InAl4P5 (R3m), +1% (0001) biaxial strain by PET-OMAD-S (machine-learned potential) → average volume per atom 22 A^3/atom
MoO3 (P63) by HSE06 → average volume per atom 12 A^3/atom [measured: MoO3 (Pnma): volume 12.69 Å³/atom (diffraction)]
NaSrScF6 (P312) by optB88-vdW → average volume per atom 16 A^3/atom
Mn3Pb (Pm-3m) by r2SCAN+rVV10 (remark: not the ground state) → average volume per atom 18 A^3/atom